First-principles data

NiAgPt2 (space group P4/mmm), on the lattice of NiAgCu2 by DFT-PBE => mean distance to the closest neighbouring atom 2.634 Å, average nearest-neighbor distance at the 12-coordinate Pt site 2.648 Å
HfZrSnO6 (space group P3m1, no. 156) by DFT-PBE => calculated smallest direct gap 3.025 eV
PbSnO3 (space group P4mm), at 4 GPa by DFT-PBEsol => ρ 9.324 g/cm3, mean distance to the closest neighbouring atom 2.122 Å, min. NN distance for Pb 2.568 Å; vs lab value: PbSnO3 (phase not stated) at ambient pressure: density 8.1 g/cm³
CoSO4 (space group Cmcm, no. 63) by DFT-PBE => lattice parameter along the a axis 5.244 Å, lattice parameter b 7.991 Å, unit cell dimension c 6.665 Å, ρ 3.686 g/cm3, mean distance to the closest neighbouring atom 1.579 Å, shortest center-to-vertex distance in the O coordination polyhedron 1.481 Å; vs lab value: a = 5.198 Å (298 K, powder X-ray diffraction, on the paper's own axes), density 3.86 g/cm³ (α, 298 K, crystallographic)
rock-salt LaAs (space group Fm-3m), -3% biaxial strain in the (001) plane by revPBE (remark: doubtful) => density of states N(E) averaged over approximately EF ± 0.2 eV 0.102 states/eV per atom
HfSn3S7Se, sheet, on the lattice of TiSn3S7Se by HSE03 => VBM depth below vacuum 6.96 eV
fcc Ni by MEAM (force field) => longitudinal sound velocity vl (polycrystalline) 5.912 km/s, polycrystalline transverse sound velocity 3.229 km/s, elastic Debye temperature θD 483.4 K; vs lab value: longitudinal speed of sound 5.63 km/s (polycrystal, 293 K), transverse speed of sound 2960 m/s, or 2.96 km/s (from measured elastic properties), Debye temperature 450 K (fcc)
CuGaO2 (space group P3m1, no. 156), at 4 GPa by DFT-PBE => cell volume per atom 12.0 Å³ per atom; vs lab value: CuGaO2 (R-3m) at ambient pressure: volume 11.32 Å³/atom (diffraction)
ZrSiO4 (space group P21/m) by DFT-PBEsol => formation energy per atom -3.07 eV per atom; vs lab value: ZrSiO4 (phase not stated): formation enthalpy -2034.7 kJ/mol (298 K)
ErNi9Ge4 (space group I4/mcm) by DFT-PBE => lattice parameter along the a axis 7.901 Å, unit cell dimension c 11.73 Å
In2GaAl2Sb5 (space group R3m, no. 160) by DFT-PBEsol => cell volume per atom 31.2 Å³ per atom
NbPtS4, nanosheet, ε_biax = +1.2% in plane by GFN1-xTB (tight binding) => calculated electronic band gap 0.00 eV
Hf3V3Al6C10 (space group P-3m1, no. 164), -1.5% (0001) biaxial strain by MACE-MPA-0 (machine-learned potential) => total energy per atom referenced to zero strain 8.734 meV atom⁻¹, average of the two in-plane principal stresses (tension taken as positive) -8.549 GPa
NiS (space group Fm-3m, no. 225), +4.5% axial strain in the [111] direction by DFT-PBE => cell volume per atom 13.4 Å³ per atom; vs lab value: unstrained NiS (R3m): volume 13.96 Å³/atom (diffraction)
Sn2ZnO3, nanosheet by DFT-r2SCAN (remark: doubtful: it relaxed to a cell whose proportions differ from the given one's by over 8%; without LO-TO splitting) => highest phonon wavenumber at q = 0 (without LO–TO splitting) 576 cm-1
HgBiS2 (space group P3m1), on the lattice of InBiS2 by DFT-PBEsol => density of states N(E) averaged over approximately EF ± 0.2 eV 0.576 states/eV per atom, ⟨vF⟩ 2.706 10⁵ m/s
GaAlN2 (space group P3m1, no. 156), -1% (0001) biaxial strain by GW (G0W0 from PBE) => calculated smallest direct gap 4.176 eV
half-Heusler NbFeSb by GW (G0W0 from PBE) => calculated smallest direct gap 0.624 eV
1T-SnS2, (0001) biaxial strain, ε∥ = +1.6%, ε⊥ = 0 by MACE-MPA-0+D3(BJ) (machine-learned potential) => total energy per atom referenced to zero strain 6.409 meV atom⁻¹, average of the two in-plane principal stresses (tension taken as positive) 2.758 GPa
InAlO3 (space group P63/mmc, no. 194), under uniaxial strain of +1% in the [0001] direction, other dimensions fixed by DFT-PBEsol => lowest zone-center optical phonon frequency (negative if imaginary) 89.77 cm-1, ⟨ε∞⟩ 3.980, directionally averaged long-wavelength refractive index 1.995, extraordinary minus ordinary refractive index -0.050
CuAu-I ordered InGaAs2 (space group P-4m2) by DFT-PBEsol => lowest zone-center optical phonon frequency (negative if imaginary) 57.73 cm-1
rhombohedral WS2, -1.5% (0001) biaxial strain by PBE+D3(BJ) => lowest zone-center optical phonon frequency (negative if imaginary) 298.8 cm-1, ⟨ε∞⟩ 11.62, directionally averaged long-wavelength refractive index 3.408, extraordinary minus ordinary refractive index -1.099; vs lab value: WS2 (P63/mmc): size of the birefringence 1.31 (roughly, optically negative, for light of 1,550 nm, by spectroscopic ellipsometry, on exfoliated multilayer flakes); unstrained WS2 (3R, R3m): electronic permittivity 19 (in the basal plane, 298 K, derived from reflectance at 0.83 um); unstrained WS2 (layered, uniaxial, P63/mmc): refractive index 2.44 (at 1550 nm, along c, spectroscopic ellipsometry)
half-Heusler YNiBi, (001) biaxial strain, ε∥ = +3%, ε⊥ = 0 by DFT-PBEsol => mean distance to the closest neighbouring atom 2.823 Å, shortest center-to-vertex distance in the Y coordination polyhedron 2.823 Å, distance from Y to its farthest first-shell neighbor 2.823 Å
HfW2TiO8 (space group Cmm2), -0.75% biaxial strain in the (001) plane by revPBE => calculated electronic band gap 0.00 eV